Simulation summary

Calculations on SrLa2Te2F4 (I4/mmm) with r2SCAN+SOC yield a volume per atom of 21.3 Å³ per atom.

With r2SCAN, we obtain for KCd2GaSe4 (I-4) a volume per atom of 30.1 Å³ per atom.

With PBEsol, we obtain for NiZrO3 (R-3) a volume per atom of 11.1 Å³ per atom.

Calculations on BaIrPdO6 (P312) (under biaxial strain of -1.6% in the (0001) plane) with MS1 yield a volume per atom of 15.1 Å³ per atom.

Calculations on SrH2CaO2BrCl (Cm) with r2SCAN yield a volume per atom of 18.5 Å³ per atom.

Calculations on TiGeAs (I4mm) with HSE06 yield a volume per atom of 15.7 Å³ per atom.

With r2SCAN+D3(BJ), we obtain for La4AsPBr4 (C2/m) a volume per atom of 32.0 Å³ per atom.

With rigid-ion Morse (force field), we obtain for Sr4SnGeO8 (C2/m) a volume per atom of 14.0 Å³ per atom.

Calculations on Cu (Fm-3m) with LDA yield a volume per atom of 10.9 Å³ per atom. Experimentally, it has a volume of 11.81 Å³/atom (diffraction).

With GAM, we obtain for Zr2NiP (Amm2) a volume per atom of 16.3 Å³ per atom.

With OFR2, we obtain for YAu5 (P-62m) a volume per atom of 18.6 Å³ per atom.

Calculations on BaNi2As2 (P-3m1) with r2SCAN yield a volume per atom of 20.6 Å³ per atom.

With r2SCAN, we obtain for BeZn2S3 (Imm2) (at 6 GPa) a volume per atom of 16.6 Å³ per atom.

With PET-MAD-S 1.6 (machine-learned potential), we obtain for Cu2PbSTeSe (P2_1) a volume per atom of 25.2 Å³ per atom.

Calculations on Ca4ZnCdAs4 (Cm) with r2SCAN yield a volume per atom of 24.6 Å³ per atom.

With PBEsol, we obtain for AlLuO3 (P-6m2) a volume per atom of 14.0 Å³ per atom.